First-principles data

| crystal | symmetry | functional | remark | result | measured |
|---|---|---|---|---|---|
| wurtzite indium monoantimonide | - | DFT-LDA | doubtful | elastic stiffness coefficient c44 17.13 GPa; isotropic Poisson ratio (VRH) 0.311; Vickers hardness (empirical model) 3.025 GPa; polycrystalline longitudinal sound velocity 3.542 km/s; polycrystalline transverse sound velocity 1.853 km/s; ΘD (elastic) 191.1 K | InSb (F-43m): Poisson's ratio 0.298 (isotropic average of measured elastic constants), longitudinal speed of sound 3.4 km/s, transverse speed of sound 1.91 km/s (293 K), Debye temperature 202 K; InSb (zincblende, F-43m): Knoop hardness 223 kgf/mm² (300 K) |
| KNaCoF4 | Fmm2 | PBE+U | - | calculated electronic band gap 3.12 eV | - |